DFT results

DFT (PBEsol) run on cubic Mo₄AlTa₃Nb₈ (No. 221) finished: density of electronic states g(E) within roughly 0.4 eV on either side of the Fermi level = 0.898 states/eV per atom
MACE-MPA-0 (machine-learned potential) run on Y3Au4Si4 (Immm) finished: E_form = -0.71 eV/atom
Stillinger-Weber (force field) run on Hg2Zn3Se4Te (R3m) finished: K0 = 64 GPa
DFT (PBEsol) run on Mg2Nb2O7 (C2/m) finished: lowest q = 0 optical phonon frequency ν_opt (minus sign if imaginary) = 35.47 cm⁻¹
DD-r2SCANH run on melilite-type ZnSr₂Ge₂OS₆, point defect Bi_{S} (next to 1 Ge), 1-in-12 replacement (remark: doubtful: a hybrid seldom loses a moment, so this one has probably kept a false state from its start) finished: calculated width of the largest electronic gap close to EF = 0.993 eV, calculated HOMO-LUMO gap = 0.000 eV, net spin magnetic moment per cell = 0.000 Bohr magnetons, largest atomic spin magnetic moment = 0.000 Bohr magnetons [experimental value: undoped ZnSr2Ge2OS6 (P-421m): band gap = 3.0 eV (optical)]
DFT (PBEsol) run on (112̄0)-oriented rhombohedral PdRh₂Ru surface (No. 166), slab thickness = 9.4 Å finished: density of electronic states g(E) within roughly 0.2 eV on either side of the Fermi level = 1.370 states/eV per atom
PET-OMat-S (machine-learned potential) run on (112̄0)-oriented hexagonal AlZnV₄C₂ surface (No. 187), slab thickness = 7.2 Å finished: surface energy γ = 2.69 J m-2
DFT (r2SCAN) run on Sc8Si4Te3Se (R-3m) finished: mixing energy relative to Sc₂SiTe and Sc₂SiSe in the R3̄m structure = 12.46 meV atom⁻¹
DFT (r2SCAN) run on Mg3MnO4 (Cmmm), Al substituting for Mn, 1 in 8 finished: substitution energy = 0.29 eV
DFT (r2SCAN) run on (111)-oriented cubic ZrRb₂Br₆ surface (No. 225), slab thickness = 12.3 Å finished: ionization potential (IP) = 6.65 eV
PET-OMat-S (machine-learned potential) run on (001)-oriented cubic Ti₄MgO₈ surface (No. 216), slab thickness = 4.2 Å finished: surface energy γ = 0.65 J m-2
hybrid DFT (HSE06) run on Al₆Cu₃Sr₂, slab model of the (101̄0) surface, thickness: approx. 13 Å, indexing: ordered cell, substitution: Ag for outermost Cu finished: calculated bandgap = 0.00 eV
hybrid DFT (HSE06) run on (110)-oriented tetragonal AgPd₂V surface (No. 123), slab thickness = 3.9 Å (remark: doubtful: it includes the strain energy of another functional's geometry) finished: surface energy γ = 1.09 J m-2
DFT (PBEsol) run on orthorhombic Al₂GaInScN₅ (No. 20) (remark: doubtful: it relaxed to a cell whose proportions differ from the given one's by over 8%) finished: E_form = -1.03 eV/atom
DFT (PBEsol) run on CoCuIn2 (P6/mmm), Pb substituting for In (next to 6 Cu), 1 in 18 finished: density of electronic states g(E) within roughly 0.4 eV on either side of the Fermi level = 0.710 states/eV per atom, spin polarisation in the vicinity of the Fermi level = -51.33 %, net spin magnetic moment per cell = 8.617 Bohr magnetons, largest atomic spin magnetic moment = 0.989 Bohr magnetons
revPBE0 run on monoclinic Al₃N₂P (No. 8), point defect V_{N}× (site 4 of 4), 36-atom host supercell (remark: doubtful) finished: calculated width of the largest electronic gap close to EF = 1.022 eV
DFT (r2SCAN) run on Y6RuIn2 (P31m), Ge substituting for In, 1 in 6 finished: lattice constant a = 8.460 angstrom, unit cell dimension c = 3.978 angstrom, doped-site bond distance d_avg, averaged over the 9 nearest neighbours = 3.142 angstrom, relative change in volume per atom = -1.634 %
MS-PBEl run on orthorhombic Al₈AgY₂ (No. 65), point defect Sn_{Al} (site 2 of 3), 1-in-24 replacement finished: density of electronic states g(E) within roughly 0.4 eV on either side of the Fermi level = 0.372 states/eV per atom
hybrid DFT (HSE06) run on In3P2As (Pmn21) finished: calculated bandgap = 0.91 eV
SevenNet-0 (machine-learned potential) run on InBiTe2 (R3m) finished: K0 = 28 GPa
PET-OMat-S (machine-learned potential) run on (110)-oriented tetragonal Zn₂PtTa surface (No. 99), slab thickness = 8.0 Å finished: surface energy γ = 1.62 J m-2
hybrid DFT (HSE06) run on monoclinic MnLi₂TeO₆ (No. 5), point defect V_{O}× (site 2 of 3), 30-atom host supercell, chemical potentials taken from the elemental phases (remark: doubtful: the cell isn't fully relaxed) finished: E_form = 2.47 eV
AM05 run on LaHfAu2Ga2 (Amm2), neutral Hf-on-Ga antisite, 24-atom cell, from the pure elements (remark: doubtful: it includes the strain energy of another functional's geometry) finished: E_form = 1.95 eV
hybrid DFT (HSE06) run on Pt2Ni5Ga2 (C2/m), (001) surface, 11.0 Å film (remark: doubtful: it includes the strain energy of another functional's geometry) finished: surface energy γ = 1.69 J m-2
PET-OMat-S (machine-learned potential) run on Y3Ga2Sn2 (C2/m) finished: average volume per atom = 25.0 A^3/atom
r2SCAN-L run on In5Ga3Se6S2 (P3m1) (remark: doubtful: it includes the strain energy of another functional's geometry) finished: E_form = -0.64 eV/atom
DFT (r2SCAN) run on Fe₂Ti₄As₃, slab model of the (010) surface, ~11 Å slab cut parallel to the {10-10} planes of the hexagonal parent structure finished: magnetization M = 0.57 μB/atom
hybrid DFT (HSE06) run on TeSe (P212121), (001) surface, 16.8 Å film (remark: doubtful: this k-mesh is coarse for a metal) finished: ionization potential (IP) = 4.96 eV
DFT (PBEsol) run on (112̄0)-oriented rhombohedral BiKTe₂ surface (No. 166), slab thickness = 4.5 Å finished: CBM depth below vacuum = 2.94 eV
DFT (PBEsol) run on tetragonal Ni₉VMg₂ (No. 123), point defect Ta_{V}, 1-in-4 replacement (remark: doubtful: the average over energy may be far from the value at the Fermi level itself, and can even change the other way) finished: density of electronic states g(E) within roughly 0.4 eV on either side of the Fermi level = 0.980 states/eV per atom, spin polarisation in the vicinity of the Fermi level = -28.84 %
DFT (PBEsol) run on (112̄0)-oriented trigonal Al₂NiTi surface (No. 156), slab thickness = 9.8 Å finished: density of electronic states g(E) within roughly 0.2 eV on either side of the Fermi level = 0.810 states/eV per atom
PET-OMat-S (machine-learned potential) run on orthorhombic MnTi₂CrZr₂ (No. 63) (remark: doubtful: the cell and its end members may not have kept one structure) finished: mixing energy relative to Zr₂CrMn₃ and Zr₂CrTi₃ in the P63/mmc structure = -33.72 meV atom⁻¹